First-principles data

C2HfZr (P-6m2) was studied in WC (remark: doubtful: it includes the strain energy of another functional's geometry), where its formation energy equals -0.94 eV/atom.
Within GGA-PBEsol, AlCsS2 (Immm) (at p = 8 GPa) is found to have a volume of 23.1 Å^3/atom.
Within r²SCAN, Pb4Se2SnTe3 (Imm2) (under biaxial strain of +4.5% in the (010) plane) is found to have a conduction-band effective mass of 0.18 m₀.
Within HSE, delta-AlF6K3 is found to have a cell length a of 8.622 angstrom, a density of 2.677 g/cm3, an average nearest-neighbour interatomic distance of 2.133 angstrom, a shortest F–X distance (X in the first shell) of 1.813 angstrom and a longest F–neighbour distance in the first coordination sphere of 1.813 angstrom.
C6HfMo2Ti4Zr (Pm) was studied in HSE, where its formation energy equals -0.64 eV/atom.
Within HISS, Co2CuNi (P4mm) is found to have an average DOS within approximately ±0.2 eV of the Fermi level of 0.341 states/eV per atom, a spin polarization near E_F of -45.80 % and a largest on-site spin moment of 2.146 μ_B.
Within HSE, Hf2O3 (C2/m) is found to have a formation energy of -2.85 eV/atom.
Within TASK, AgS2Y (R3m) is found to have a calculated lowest direct bandgap of 3.583 eV.
CaO8Se2Tl2 (R-3m) was studied in GGA-PBEsol, where its volume equals 15.6 Å^3/atom.
Within MACE-MPA-0 (machine-learned potential), GeS2 (Fd-3m) is found to have a formation energy of -0.19 eV/atom. Experimentally, GeS2 (P21/c) has a formation enthalpy of -125 kJ/mol (at 298 K, by fluorine bomb calorimetry).
Within r2SCAN0, Cs6OSe2 (P-3m1) is found to have a calculated band gap E_g of 3.67 eV.
gahnite (Al2O4Zn) (under biaxial strain of +1.2% in the (111) plane) was studied in rigid-ion Morse (force field), where its volume equals 9.5 Å^3/atom. When unstrained Al2O4Zn (Fd-3m) is measured, the volume is 9.46 Å³/atom (diffraction).
Within DFT-LDA, F6MoNa2 (P-31m) is found to have an average DOS within approximately ±0.2 eV of the Fermi level of 0.882 states/eV per atom, a spin polarization near E_F of 100 % and a largest on-site spin moment of 1.610 μ_B.
AlGaNb2O8 (Cm) (uniaxial strain ∥ [001]: -0.5%) was studied in r²SCAN, where its volume equals 12.1 Å^3/atom.
Al2Ta (P6_422) (fixed TaRu2 cell) was studied in r²SCAN, where its average nearest-neighbour interatomic distance equals 2.657 angstrom and its average nearest-neighbor distance at the 10-coordinate Al site equals 2.739 angstrom.
C3Ge3Si2 (R3m) was studied in vdW-DF (remark: doubtful: it includes the strain energy of another functional's geometry), where its formation energy equals 1.00 eV/atom.